Simulation summary

Formula; Symmetry; System; observed; Functional; Remark; Result
LiFeGeO4; Imma; -; -; HSE06 hybrid DFT; -; atomic volume 10.1 Å^3/atom
Sr2O(CN2); R-3m; -; -; r2SCAN meta-GGA; -; net magnetic moment μ 0.00 μ_B/atom
Ti6PdIn; Pm-3; (201) surface; -; r2SCAN meta-GGA; -; WF 3.88 eV
YZr5N6; C2/m; -; -; r2SCAN meta-GGA; -; atomic volume 12.4 Å^3/atom
RhZn3; I4/mmm; -; -; r2SCAN meta-GGA; the crystal is unstable; energy to release solid Zn 0.03 eV per Zn atom
Cu2C3N6H6Br2; P21/m; -; -; r²SCAN+rVV10; -; "ρ_calc 3.09 g/cm^3; decomposition energy (negative if stable) 50 meV atom⁻¹; atomization energy per atom 4.32 eV atom⁻¹"
FeCo5Ga2; I4/mmm; (100)-oriented surface; -; r2SCAN meta-GGA; -; specific surface energy 1.88 J/m^2
MgMnN2; Pna21; spin-unpolarized; -; r2SCAN meta-GGA; -; atomic volume 11.1 Å^3/atom
L12 LaPd3; -; -; -; r2SCAN meta-GGA; -; "ρ_calc 10.25 g/cm^3; atomization energy per atom 4.88 eV atom⁻¹; DOS(E_F) 0.23 per eV per atom"
MnCu2Ag; Fm-3m; double counting: fixed, bands: r2scan, kelvin: 600; -; r²SCAN+DMFT at 600 K with a fixed double counting, paramagnetic; -; "energy gap from paramagnetic DMFT 0.0 eV; maximum persistent local moment μ_loc (one Cartesian component, paramagnetic DMFT) 3.62 μB; largest unscreened (instantaneous) local moment along one axis within DMFT 3.73 μB"
Fe5Ni7; P4/mmm; (113) surface; -; r2SCAN meta-GGA; -; specific surface energy 2.33 J/m^2
Al2(SeO4)3; R-3; -; Al2(SeO4)3 (phase not stated): formation enthalpy = -2561.7 kJ/mol (298.15 K, crystallinity not checked, solution calorimetry); r2SCAN meta-GGA; -; E_f -1.42 eV atom⁻¹
nitinol (TiNi); I4/mmm; -; TiNi (P21/m): volume = 13.69 Å³/atom (diffraction); r2SCAN meta-GGA; -; atomic volume 13.4 Å^3/atom
Sr2FeH6; Fm-3m; -; -; r²SCANh; -; E_f -0.58 eV atom⁻¹
FeCrO3; R3c; (01-12) surface; -; r2SCAN meta-GGA; may be polar; specific surface energy 1.46 J/m^2
Cu3Ga3SiSe8; P-4; -; -; the RPA on a reaction (on r²SCAN's orbitals); -; RPA reaction energy for release of solid Se 0.81 eV per Se atom
chromium(II) orthosilicate (Cr2SiO4); Fddd; -; -; derived from the RPA on the spins' coupling (on r²SCAN+U's orbitals); -; ΔE_RPA = E(FM) − E(lowest antiparallel order) 176 meV per magnetic atom
ThCr2Si2-type KNi2Se2; I4/mmm; -; -; r2SCAN meta-GGA; -; net magnetic moment μ 0.48 μ_B/atom
ScInS2; P63/mmc; -; -; r²SCANh; -; "computed smallest direct gap 2.25 eV; computed band gap with SOC 1.05 eV; ρ_calc 4.12 g/cm^3; decomposition energy (negative if stable) 50 meV atom⁻¹"
Sr3Mn2O7; I4/mmm; -; -; r2SCAN meta-GGA; -; "ρ_calc 5.59 g/cm^3; decomposition energy (negative if stable) 13 meV atom⁻¹; atomization energy per atom 5.35 eV atom⁻¹"
MnFeAl12; Amm2; (110)-oriented surface; -; r2SCAN meta-GGA; -; WF 4.29 eV
Cu3SbTe4; I-42m; -; -; HSE06 with spin-orbit coupling; -; computed band gap 0.00 eV
Ca5Ga2Sb6; Pbam; -; shear modulus = 23.5 GPa (speed of sound); r²SCAN+rVV10; -; "shear elastic modulus 27.1 GPa; Young's modulus 67 GPa"
Sr3Ta2O8; R-3m; -; -; HSE06 hybrid DFT; -; net magnetic moment μ 0.00 μ_B/atom